Ti2ReB2 in P4/mbm by r²SCAN => volume 11 Å³/atom; vs observed: volume = 11.09 Å³/atom (diffraction)